Computed values

formula  space group  system  method  remark  result  lab value
GaZnSrSi5As2  P-3m1  temperature: 300  Boltzmann equation in r²SCAN  -  mean κ_lat at T = 300 K obtained by solving the phonon Boltzmann equation with r2SCAN force constants 12.02 W/(m K); smallest principal value of the lattice thermal conductivity tensor at 300 K calculated with the r²SCAN functional 2.63 W/(m K); lattice thermal conductivity anisotropy κ_max/κ_min at 300 K (r2SCAN) 6.3; mean fractional phonon linewidth ⟨Γ/ω⟩ at T = 300 K from r²SCAN 0.8 %; off-diagonal fraction κOD/κL at 300 K (BTE, r2SCAN) 2.70 %  -
HgZnGeS4  I-4  -  a learned potential, harmonic, on a structure that the potential relaxed and DFT didn't  -  wavenumber of the lowest-lying q = 0 optical phonon computed with an ML potential (negative for an unstable mode) 61 1/cm; MLIP highest zone-center phonon frequency without the non-analytical correction 395 1/cm; phonon ω_min over cell-doubling q (ML potential, < 0 if imaginary) 36 1/cm; imaginary soft-mode frequency from an ML potential (most negative value, 0 if none) 0 1/cm; phonon ω_max (MLIP) 422 1/cm; average phonon frequency from a machine-learning interatomic potential 214 1/cm  -
CuNaRb3SiAs3  P-6  -  r²SCAN+rVV10  -  mean atomic volume 28.8 A^3/atom  -
MnZnS2  P-4m2  -  HSE06  -  maximum on-site magnetic moment 4.29 μ_B; μ0M 0.00 T; min(E_non-FM) − EFM -76 meV per magnetic atom  -
TlSe-type GaInSe2  I4/mcm  -  r²SCAN+rVV10  -  mean atomic volume 25.3 A^3/atom  -
HoScPd  Pnma  (210) surface  r²SCAN  -  vacuum work function 3.49 eV  -
Mg3GeSb4B4F34  R-3  -  r²SCAN+rVV10  -  elastic shear modulus 14 GPa; modulus of elasticity 36 GPa  -
pyrite-type PbO2  Pa-3  (311) surface  r²SCAN  -  ionization potential (IP) 6.73 eV  -
CoLiO2  Fd-3m  -  G0W0@r²SCAN  -  lowest direct QP gap from one-shot GW starting from r2SCAN 2.93 eV; energy difference between the lowest direct and fundamental quasiparticle gaps (G₀W₀, r²SCAN starting point) 0.00 eV  -
Zn4GeO6  P3  -  r²SCAN  -  incompressibility 88 GPa  -
Tl2CoMnO6  P21/c  carriers: electrons  HSE06 with spin-orbit coupling where it matters  without spin-orbit coupling  effective mass of electrons 0.29 mₑ  -
Mo3Y2O12  P-1  -  r²SCAN  -  mean atomic volume 13.5 A^3/atom  Mo3Y2O12 (P-421m): volume 16.54 Å³/atom (293 K, diffraction)
RaCu2O4  P4/mnc  -  r²SCAN+U  -  density 5.92 g/cc; energy relative to competing phases 49 meV per atom  -
CuRb3O2  P4_12_12  temperature: 300  Boltzmann equation in PET-MAD, on a structure that the potential relaxed and DFT didn't  -  MLIP-predicted mean relative line width of the phonon modes at 300 K from the Peierls-Boltzmann equation 19.70 %  -
Au6MnLi  Fm-3m  -  r²SCAN  -  density 15.40 g/cc; energy relative to competing phases 18 meV per atom; cohesive energy Ec 3.45 eV per atom; total density of states (TDOS) at EF 0.35 per eV per atom  -
MgPrCsS3  Cmcm  -  HSE06  4f levels left out  calculated energy band gap 3.62 eV  -
MgNbVIr3Sb3  Cm  -  r²SCAN  -  density 10.53 g/cc; energy relative to competing phases 5 meV per atom; cohesive energy Ec 5.26 eV per atom  -
Au3InO6  R-3m  temperature: 300  Boltzmann equation in r²SCAN+rVV10  -  mean κ_lat at T = 300 K obtained by solving the phonon Boltzmann equation with r2SCAN force constants 23.18 W/(m K); lattice contribution to the thermal conductivity along the least conducting axis at 300 K, calculated by solving the BTE with the r²SCAN functional 1.79 W/(m K); lattice thermal conductivity anisotropy ratio κ_max/κ_min at 300 K (BTE, r2SCAN) 18.89; mean fractional phonon linewidth at T = 300 K from r²SCAN Boltzmann transport calculations 0.70 %; off-diagonal fraction κOD/κL at 300 K (BTE, r2SCAN) 0.86 %  -
Pd3LiH4  I4/mmm  -  r²SCAN  -  net magnetization 0.00 μ_B/atom  -
LiFeF4  P21/c  -  r²SCAN+U, with HSE06's ε∞  -  static k value 8.7  -
chalcopyrite AlCuTe2  -  carriers: holes  PBEsol, with HSE06's band energies  -  acoustic-phonon contribution to the hole resistivity, to the nearest 5% 5 %; density of states effective mass m*d of holes from HSE06 bands 0.52 mₑ  -
WLaB4(100) surface  Pbam  -  r²SCAN  -  surface formation energy 2.18 J/m^2  -
MgScB4  Pmmm  -  r²SCAN  -  net magnetization 0.00 μ_B/atom  -
Zr6ON4H2  R-3m  -  r²SCAN  -  ΔHf -1.74 eV per atom  -